At the rev-vdW-DF2 level, AlBNAs [P3m1] (remark: doubtful) shows a DOS within ~0.2 eV of E_F of 0.172 states/eV per atom. At the PBEsol level, In₂GaAlN₄ [P1] (P1 site ordering, fraction of unlike pairs = 56%) shows an energy relative to the Cm ordering of 0.266 meV atom⁻¹. According to LDA, ReGa₂ [P6₃/mmc] has a DOS within ~0.2 eV of E_F of 0.378 states/eV per atom. According to PBE0@PBE, Ba3WO6 [R-3] has a calculated direct band gap of 5.457 eV. At the PBE level, Ga₂CS [R3m] (under uniaxial strain of +1% in the [0001] direction) shows a reciprocal of the direction-averaged inverse hole effective mass of 0.291 m_0, an energy difference ΔE with respect to the unstrained lattice of 0.427 meV atom⁻¹ and a uniaxial tensile stress (negative in compression) of 0.821 GPa. At the GFN1-xTB (tight binding) level, SnGe₃ [P-4m2] shows a frequency of the lowest Γ-point optical mode (negative values denote imaginary frequencies) of 48.65 cm^-1. At the PBEsol level, Hf₂ZrTiSi₄ [Pm] (+0.75% (100) biaxial strain) shows a first-shell Hf bond distance (max.) of 2.911 angstrom and an ε_⊥ (normal to the (100) plane) of -0.393 %. According to revTPSS, SnS₂ [I-42d] (remark: doubtful: it relaxed to a cell whose proportions differ from the given one's by over 8%) has a cell volume per atom of 29.4 Å³/atom. According to PBEsol, Mg₂Cd₃Zn₃O₈ [P3m1] (+2.4% axial strain along [0001] at fixed cross-section) has an energy difference ΔE with respect to the unstrained lattice of 4.341 meV atom⁻¹ and a uniaxial tensile stress (negative in compression) of 4.580 GPa. At the MACE-MPA-0 (machine-learned potential) level, Zr₃C₂ [P6₃/mmc] shows a formation energy per atom of -0.71 eV per atom. At the PBEsol level, MgZn5S4Te2 [P3m1] (+4.5% biaxial strain in the (0001) plane) shows a reciprocal of the direction-averaged inverse hole effective mass of 0.345 m_0, an energy difference ΔE with respect to the unstrained lattice of 29.80 meV atom⁻¹ and an average in-plane stress (tensile positive) of 4.458 GPa. According to LDA, RuCo [Cmmm] (remark: doubtful: it includes the strain energy of another functional's geometry) has a formation energy per atom of 0.50 eV per atom. According to SevenNet-0 (machine-learned potential), FePtNi₂ [P2/m] has a Hill shear modulus of 56.50 GPa, a polycrystalline Young's modulus (Hill) of 152.9 GPa, a ν_H of 0.353, a longitudinal sound velocity v_l (polycrystalline) of 4.495 km s⁻¹, a transverse acoustic velocity v_T in polycrystalline form of 2.143 km s⁻¹ and a Θ_D (elastic) of 309.8 K. At the GW (G₀W₀@PBE) level, double perovskite Sr₂AlTaO₆ shows a calculated energy gap of 5.35 eV. According to MACE-MPA-0 (machine-learned potential), a sheet of CdSiSeTe₂ (uniaxial strain of +0.5% in the sheet plane, transverse to the shortest primitive vector) has an energy difference ΔE with respect to the unstrained lattice of -3.195 meV atom⁻¹ and an in-plane uniaxial stress (+ tensile, − compressive) of -1.798 N/m. According to PBE, Ag2PdP2O7 [C2/c] has a cell volume per atom of 14.4 Å³/atom. Experimentally, it has a volume of 13.71 Å³/atom (293 K, diffraction). At the r2SCAN level, Pb2GeSiO8 [I-4] (remark: doubtful) shows a reciprocal of the direction-averaged inverse hole effective mass of 2.475 m_0. According to PBE+D3(BJ), CaMgCl4 [C2/m] (C2/m order with 50% unlike pairs) has a ρ_calc of 2.296 g/cm^3, a ⟨d_NN⟩ of 2.575 angstrom, a lattice parameter a of 13.32 angstrom, a length of lattice vector b of 7.694 angstrom, a lattice parameter c of 11.64 angstrom and a ∠(a, c) of the conventional cell of 90.11 °. At the PBE level, CaCrCl5 [C2/c] (spins alternating (001) planes) shows a magnetic moment of 0.00 μ_B/atom. According to PBE+D3(BJ), Sn₂SSe₃ [P-6m2] (in the W₂SSe₃ lattice) has a ⟨d_NN⟩ of 2.690 angstrom and a mean Sn-site bond distance (CN = 6) of 2.807 angstrom. At the PET-OMAD-S (machine-learned potential) level, NbW2Ge3Si3 [I4mm] (+2% biaxial strain in the (100) plane) shows a cell volume per atom of 14.8 Å³/atom. At the RPBE level, Pt₃Bi₂Se₂ [I2₁3] (remark: doubtful: it includes the strain energy of another functional's geometry) shows a formation energy per atom of -0.27 eV per atom. According to r2SCAN+D3(BJ)-ATM+SOC, KAgO [I4/mmm] has an effective mass of electrons of 0.62 m_0. According to HSE06+D3(BJ), a sheet of PbSnI₆ (+4.8% equibiaxial in-plane strain) has a calculated direct band gap of 1.955 eV. At the PET-MAD-S 1.6 (machine-learned potential) level, HfTa2Nb3C6 [Cm] (-1.5% biaxial strain in the (100) plane) shows an energy difference ΔE with respect to the unstrained lattice of 6.582 meV atom⁻¹ and an average in-plane stress (tensile positive) of -6.233 GPa. According to PBE+rVV10L, 1T-RhTe₂ (+2.4% (0001) biaxial strain) has a cell volume per atom of 24.6 Å³/atom. In experiments on unstrained RhTe2 (Pa-3), the volume is 22.27 Å³/atom (diffraction). At the PBEsol level, Cu₂CdSiSe₄ [I-4] (under uniaxial strain of +0.5% in the [001] direction) shows a cell volume per atom of 22.1 Å³/atom. At the MACE-MPA-0+D3(BJ) (machine-learned potential) level, CdZnSn₂O₆ [R3] (-0.75% (10-10) biaxial strain) shows an energy difference ΔE with respect to the unstrained lattice of 0.910 meV atom⁻¹ and an average in-plane stress (tensile positive) of -1.588 GPa. According to MACE-MPA-0 (machine-learned potential), Hf₃N₂ [R3m] (-0.75% (0001) biaxial strain) has an energy difference ΔE with respect to the unstrained lattice of 2.107 meV atom⁻¹ and an average in-plane stress (tensile positive) of -3.285 GPa. According to PBE, SnSi₄Ge₅ [I-4m2] has a calculated direct band gap of 0.345 eV. According to rigid-ion Morse (force field), MgZnO₂ [Fd-3m] has a cell volume per atom of 9.3 Å³/atom. At the PBEsol level, Ni₃AgCuIn [P3m1] shows a cell volume per atom of 13.0 Å³/atom.